Simulation summary

Task: estimate the GGA-PBEsol result for thortveitite-type Cd<sub>2</sub>As<sub>2</sub>O<sub>7</sub>(110) in C2/m (10.9 Å thick).
Answer: calculated band gap 1.95 eV

Task: estimate the GGA-PBEsol result for Ti3AlCrN5 in Cm.
Answer: magnetic moment 0.08 μB per atom

Q: What does GGA-PBE give for a neutral Mg vacancy in orthorhombic MgSiN2 in Pna21 (32-atom cell)?
A: The cell spin magnetic moment is 2 μB and the highest spin magnetic moment among all atomic sites is 0.294 μB.

Q: What does r²SCAN+D3(BJ) give for a nanosheet of MoWSSe<sub>3</sub> in Cm (number of layers: 1)?
A: The formation enthalpy is -0.68 eV/atom.

Task: estimate the HSE06@PBE result for ZnMg<sub>3</sub>O<sub>4</sub>(010) in C2/m (6.0 Å thick).
Answer: calculated band gap 3.22 eV

Experiment gives YSe (Fm-3m) a band gap of 0 eV (a metal, no gap).
Q: What does GGA-PBEsol give for YSe in Immm?
A: The calculated band gap is 0.00 eV.

Task: estimate the PBE+D3 result for ZnCdSeTe(11-20) in R3m (6.4 Å thick).
Answer: calculated smallest valence-to-conduction band gap at the same k-point 1.641 eV

Measurements on Mo2S3Se (alloy, P63/mmc) find an optical gap of 1.79 eV (1 layer, photoluminescence).
Q: What does HSE give for a nanosheet of Mo<sub>2</sub>S<sub>3</sub>Se in P2<sub>1</sub>/m (number of layers: 1)?
A: The calculated band gap is 2.15 eV.